CSi3 [P3m1, No. 156] | PET-OMAD-S (machine-learned potential) | lowest q = 0 optical phonon frequency ν_opt (minus sign if imaginary): 163.2 cm-1
Sn3NbSe8 [P-6m2, No. 187] | PBE | D(E) averaged from about 0.4 eV below to about 0.4 eV above E_F: 0.499 states/eV per atom
AlGaAsSb [R3m, No. 160], under an applied pressure of 3 GPa | PBE | volume: 25.5 Å³ per atom
Sn2Cd3Pt3 [Pm, No. 6], ε_[001] = +3%, uniaxial | PBE | D(E) averaged from about 0.2 eV below to about 0.2 eV above E_F: 0.334 states/eV per atom | strain energy E_s: 1.736 meV/atom | longitudinal stress in uniaxial tension (+) or compression (−): 0.777 GPa
WTa3S8 [Cmmm, No. 65] | r2SCAN | enthalpy of formation: -0.90 eV/atom
NbCl5 [I4/m] | PBE+D3(BJ) | electron band mass: 1.35 m_0
HgCaAs [P63/mmc, No. 194] | PBE (remark: doubtful: the cell is unstable against strain in DFT) | elastic modulus C11: 61.28 GPa | elastic modulus C12: 123.0 GPa | elastic modulus C13: 25.68 GPa | elastic modulus C33: 57.68 GPa | elastic modulus C44: 25.54 GPa
Ga2CaH2 [P-3m1, No. 164] | PET-OMat-S (machine-learned potential) | B_0: 47 GPa
Nb4BPO2 [P-3m1] | SevenNet-l3i5 (machine-learned potential) (remark: without LO-TO splitting) | highest phonon wavenumber at q = 0 (without LO–TO splitting): 779 cm-1
VZr2N3 [I4/mmm] | r2SCAN (remark: doubtful: it includes the strain energy of another functional's geometry) | enthalpy of formation: -1.74 eV/atom
WReS4 [P-6m2] | r2SCAN | magnetization M: 0.15 Bohr magnetons per atom
SrCs2SiO4 [P-3m1, No. 164] | MACE-MPA-0 (machine-learned potential) | enthalpy of formation: -1.44 eV/atom
Fe2Co3Ni3 [R-3m] | PET-OMat-S (machine-learned potential) | volume: 11.2 Å³ per atom
CdHgSb [F-43m, No. 216] | PET-OMat-S (machine-learned potential) | volume: 28.2 Å³ per atom
Si6GeC5 [P31m, No. 157], ε_[11-20] = -3%, uniaxial | r2SCAN | volume: 11.5 Å³ per atom
SnHfSi2O8 [Immm, No. 71] | SevenNet-0 (machine-learned potential) | volume: 10.2 Å³ per atom
Ta2Ti2Si3Ge [Pmm2, No. 25] | MACE-MPA-0 (machine-learned potential) | G_VRH: 65.95 GPa | E_Hill: 170.3 GPa
hexagonal zinc monoselenide | LDA | G_VRH: 30.61 GPa | E_Hill: 80.31 GPa | elastic modulus C11: 114.6 GPa | elastic modulus C12: 54.52 GPa | elastic modulus C13: 41.74 GPa [observed: ZnSe (F-43m): shear modulus = 29.1 GPa, Young's modulus = 67 GPa (polycrystal, standard CVD)]
ZrHfN2 [P-3m1, No. 164] | LAK (remark: doubtful) | D(E) averaged from about 0.2 eV below to about 0.2 eV above E_F: 0.274 states/eV per atom
4H-carborundum, ε_[0001] = -0.8%, uniaxial | Tersoff (force field) (remark: without LO-TO splitting) | highest phonon wavenumber at q = 0 (without LO–TO splitting): 989 cm-1 [observed: unstrained SiC (3C (zinc blende), F-43m): highest zone-centre phonon = 797.5 cm⁻¹ (292 K, FTIR reflectance)]
PdMg4O6 [R-3c, No. 167] | r2SCAN | volume: 10.8 Å³ per atom
Ga2AsSb [Pmm2, No. 25], using the Al2AsSb cell parameters | PBEsol | average nearest-neighbour interatomic distance: 2.683 Å | mean distance between the Ga site and its first-shell neighbors: 2.830 Å
NiFe4 [Fmmm, No. 69], under biaxial strain of +2% in the (001) plane | PBEsol | distance from Ni to its farthest first-shell neighbor: 2.461 Å | strain perpendicular to the (001) plane: -1.627 %
Co3Rh [P-6m2, No. 187], ε_[0001] = +2.4%, uniaxial | PET-OMat-S (machine-learned potential) | strain energy E_s: 6.491 meV/atom | longitudinal stress in uniaxial tension (+) or compression (−): 7.289 GPa